{"formula": "LaPtTe", "sg": "P-6m2, hexagonal", "xc": "DFT-PBEsol", "remark": "without LO-TO splitting", "highest zone-center phonon [cm⁻¹]": 183}
{"formula": "LiIrSSe", "sg": "R3m", "xc": "vdW-DF2", "remark": "without LO-TO splitting", "highest zone-center phonon [cm⁻¹]": 553}
{"formula": "TiAgZnIn", "sg": "P4mm, tetragonal", "xc": "PET-OMAD-S (machine-learned potential)", "remark": "without LO-TO splitting", "highest zone-center phonon [cm⁻¹]": 226}
{"formula": "Sr2AuAs", "sg": "Fm-3m", "case": "on the lattice of Ba2AuAs", "xc": "hybrid DFT (HSE06)", "remark": "without LO-TO splitting", "highest zone-center phonon [cm⁻¹]": 103}
{"formula": "AgGaSe2O8", "sg": "C2/m, monoclinic", "case": "(001) plane strained biaxially by -1%", "xc": "DFT (r2SCAN)", "remark": "without LO-TO splitting", "highest zone-center phonon [cm⁻¹]": 962}
{"formula": "rock-salt InAs", "sg": "Fm-3m, cubic", "case": "(001) plane strained biaxially by -1%", "experiment": "unstrained InAs (zinc blende, F-43m): highest zone-centre phonon = 217.3 cm⁻¹ (300 K, Raman)", "xc": "DFT-PBEsol", "remark": "without LO-TO splitting", "highest zone-center phonon [cm⁻¹]": 137}
{"formula": "Hg2GeTe4", "sg": "I-42m, tetragonal", "xc": "hybrid DFT (HSE06)", "remark": "without LO-TO splitting", "highest zone-center phonon [cm⁻¹]": 234}
{"formula": "Cs2AuAs", "sg": "Cmcm, orthorhombic", "case": "(001) plane strained biaxially by -1.5%", "xc": "DFT (r2SCAN)", "remark": "without LO-TO splitting", "highest zone-center phonon [cm⁻¹]": 201}
{"formula": "TiSiC2", "sg": "P-4m2, tetragonal", "case": "10 GPa", "xc": "DFT-PBEsol", "remark": "without LO-TO splitting", "highest zone-center phonon [cm⁻¹]": 802}
{"formula": "NaTaO2", "sg": "P63/mmc, hexagonal", "xc": "MACE-MPA-0 (machine-learned potential)", "remark": "without LO-TO splitting", "highest zone-center phonon [cm⁻¹]": 607}
{"formula": "Sc2AgGa3", "sg": "Pmm2, orthorhombic", "case": "8 GPa", "xc": "PET-OMat-S (machine-learned potential)", "remark": "without LO-TO splitting", "highest zone-center phonon [cm⁻¹]": 272}
{"formula": "Cd2Sn2AsBiSb2", "sg": "C2, monoclinic", "xc": "DFT (LDA)", "remark": "without LO-TO splitting", "highest zone-center phonon [cm⁻¹]": 208}
{"formula": "TaS2", "sg": "R-3m, rhombohedral", "case": "ε_biax = -2.4% in the (0001) plane, all other strains zero", "experiment": "unstrained TaS2 (2H, P63/mmc): highest zone-centre phonon = 400 cm⁻¹ (Raman spectroscopy)", "xc": "HSE06+D3(BJ)", "remark": "without LO-TO splitting", "highest zone-center phonon [cm⁻¹]": 417}
{"formula": "MgAgVO4", "sg": "I-4", "xc": "DFT (r2SCAN)", "remark": "without LO-TO splitting", "highest zone-center phonon [cm⁻¹]": 864}
{"formula": "TePI", "sg": "P3m1, trigonal", "xc": "DFT (LDA)", "remark": "without LO-TO splitting", "highest zone-center phonon [cm⁻¹]": 318}
{"formula": "ZnTiF6", "sg": "Fm-3m, cubic", "xc": "hybrid DFT (HSE06)", "remark": "without LO-TO splitting", "highest zone-center phonon [cm⁻¹]": 687}
{"formula": "CBrN", "sg": "Pmmn", "case": "at 8 GPa", "experiment": "CBrN (Pmmn) at ambient pressure: highest zone-centre phonon = 2190 cm⁻¹ (polycrystal, 78 K, Raman)", "xc": "PET-OMat-S+D3(BJ) (machine-learned potential)", "remark": "without LO-TO splitting", "highest zone-center phonon [cm⁻¹]": 2241}
{"formula": "LaAt3", "sg": "Cmcm, orthorhombic", "xc": "HSE06+D3(BJ)", "remark": "without LO-TO splitting", "highest zone-center phonon [cm⁻¹]": 137}
{"formula": "SrPbNb2O8", "sg": "C2/m", "xc": "hybrid DFT (HSE06)", "remark": "without LO-TO splitting", "highest zone-center phonon [cm⁻¹]": 927}
{"formula": "Cd3Zn2Se3STe", "sg": "Cm, monoclinic", "xc": "Stillinger-Weber (force field)", "remark": "without LO-TO splitting", "highest zone-center phonon [cm⁻¹]": 404}
{"formula": "Pb2AsI", "sg": "R3m, rhombohedral", "xc": "MACE-MPA-0 (machine-learned potential)", "remark": "without LO-TO splitting", "highest zone-center phonon [cm⁻¹]": 134}
{"formula": "L12 Pt3Sn", "sg": "Pm-3m, cubic", "case": "(001) plane strained biaxially by +2%", "xc": "DFT (r2SCAN)", "remark": "without LO-TO splitting", "highest zone-center phonon [cm⁻¹]": 170}
{"formula": "CsCoS2", "sg": "Immm", "case": "-3.6% uniaxial strain along [001]", "xc": "DFT (r2SCAN)", "remark": "without LO-TO splitting", "highest zone-center phonon [cm⁻¹]": 395}
{"formula": "W2Ni", "sg": "I4/mcm, tetragonal", "xc": "EAM (force field)", "remark": "without LO-TO splitting", "highest zone-center phonon [cm⁻¹]": 341}